{"formula": "Pd3Ga2B", "sg": "Pmm2", "xc": "GGA-PBEsol", "mean atomic volume [Å³/atom]": 14}
{"formula": "Ni2B", "sg": "I4/mcm", "xc": "HSE06", "mean atomic volume [Å³/atom]": 9, "experiment": "volume = 8.82 Å³/atom (diffraction)"}
{"formula": "Ge3Pb3Si2", "sg": "Pmm2", "xc": "GGA-PBEsol", "mean atomic volume [Å³/atom]": 28}
{"formula": "rock-salt GaTe", "xc": "GGA-PBEsol", "mean atomic volume [Å³/atom]": 24, "experiment": "GaTe (C2/m): volume = 29.94 Å³/atom (diffraction)"}
{"formula": "Ge8PbSi3", "sg": "P3m1", "case": "external pressure of 2 GPa", "xc": "GFN1-xTB (tight binding)", "mean atomic volume [Å³/atom]": 24}
{"formula": "Ag2Au4La", "sg": "I4/mmm", "xc": "r²SCAN+SOC", "mean atomic volume [Å³/atom]": 20}
{"formula": "AlBN2", "sg": "Pmn21", "case": "at 16 GPa", "xc": "PET-OMat-S (machine-learned potential)", "mean atomic volume [Å³/atom]": 8}
{"formula": "Mg5SSeTe3", "sg": "R3m", "xc": "r²SCAN", "mean atomic volume [Å³/atom]": 30}